{"formula": "S₂SnZn", "case": "substitutional indium impurity at the tin site in a sheet, 11.1% In doping", "xc": "WC", "calculated max. energy gap near EF [eV]": 0.953, "calculated energy gap between occupied and unoccupied states [eV]": 0.168}
{"formula": "orthorhombic HfO₆SnSr₂", "sg": "Pmna", "xc": "r2SCAN", "calculated Eg [eV]": 3.56}
{"formula": "orthorhombic BaBr₂", "case": "(001) face, t_film = 9.9 Å", "xc": "PBEsol+D3(BJ)", "remark": "doubtful: it includes the strain energy of another functional's geometry", "surface formation energy [J m⁻²]": 0.43}
{"formula": "orthorhombic Al₃CoRhRu", "sg": "Amm2", "case": "neutral aluminum vacancy defect (next to 2 Co, 4 Rh and 2 Ru), 24 atoms per supercell, pure elements as reference", "xc": "PET-MAD-S 1.6 (machine-learned potential)", "energy of formation [eV]": 3.94}
{"formula": "Hf₃S₅Se", "case": "2D slab", "xc": "HSE06@PBE", "calculated Eg [eV]": 1.98}
{"formula": "Mg2Zn3S5", "sg": "R3m", "xc": "r2SCAN", "a [angstrom]": 3.887, "c [angstrom]": 47.67}
{"formula": "orthorhombic Al₅GaP₆", "sg": "Pmm2", "xc": "PBE", "density [g/cm3]": 2.590, "mean nearest-neighbour (NN) spacing [angstrom]": 2.383, "a [angstrom]": 3.895, "lattice constant b [angstrom]": 11.69, "c [angstrom]": 5.501, "average distance from P to its 4 nearest neighbors [angstrom]": 2.384}
{"formula": "alpha-SiZr", "xc": "PBE", "a [angstrom]": 7.009, "lattice constant b [angstrom]": 3.803, "c [angstrom]": 5.318, "density [g/cm3]": 5.591, "mean nearest-neighbour (NN) spacing [angstrom]": 2.609, "minimum interatomic distance [angstrom]": 2.479, "expt.": "a = 6.968, b = 3.778, c = 5.291 Å (diffraction, on the paper's own axes), density = 5.56 g/cm³ (B27 orthorhombic)"}